Calculated properties

- Ge4SPoTe2 (Fmm2, orthorhombic), +0.8% (001) biaxial strain: MN15 calculated minimum direct energy gap 1.893 eV
- Cs2N3Cl (P4/mbm, tetragonal): SevenNet-0 (machine-learned potential) heat of formation -0.8 eV/atom
- Nb3TaC3 (R3m, rhombohedral): MACE-MPA-0 (machine-learned potential) lowest ω_opt(Γ) (< 0 if imaginary) 67.89 cm^-1
- ThCr2Si2-type SmCo2P2, -1.6% strain applied along the [001] axis: r²SCAN+SOC (remark: doubtful: the cells may be in different spin or electronic states, so their differences needn't come from the stated change) magnetic moment 1.4 μB per atom
- Fe4ZnGa3 (R-3m, rhombohedral), -0.8% strain applied along the [1-100] axis: DFT-HSE06 magnetic moment 1.3 μB per atom
- CP2OSe2 (P212121, orthorhombic): r²SCAN+D3(BJ) conduction-band effective mass 1.61 m_e
- CeRu2CP (Cmcm, orthorhombic), +2.25% (001) biaxial strain: DFT-PBEsol calculated VBM–CBM gap 0.0 eV
- V3W2Al (P4/mmm): PET-OMat-S (machine-learned potential) heat of formation -0.1 eV/atom
- Sn4WSe10 (R3m, rhombohedral): rVV10 heat of formation -0.1 eV/atom
- V2PdAg (P4/mmm, tetragonal): DFT-HSE06 heat of formation 0.2 eV/atom
- C2Cl4N3P (Cmcm, orthorhombic), -1% strain applied along the [001] axis: HSE06+D3 calculated minimum direct energy gap 4.971 eV, harmonic mean of the directional hole effective masses 1.883 m_e, strain energy 0.204 meV/atom, uniaxial normal stress (compression negative) -0.197 GPa
- K2LiBi (Cmcm): DFT-PBEsol volume 36 Å3/atom
- K4HF3 (Pm-3m, cubic): GW (G₀W₀@r²SCAN) calculated minimum direct energy gap 8.576 eV
- KAsHf2O6 (Amm2, orthorhombic): PET-OMat-S (machine-learned potential) volume 14 Å3/atom
- C2H6Cd (P21/c, monoclinic): PET-OMAD-S+D3(BJ) (machine-learned potential) volume 9 Å3/atom [experiment: volume = 11.16 Å³/atom (150 K, diffraction)]
- Hf4Ru5Zn (P4/mmm, tetragonal), under 10 GPa pressure: DFT-HSE06 calculated VBM–CBM gap 0.0 eV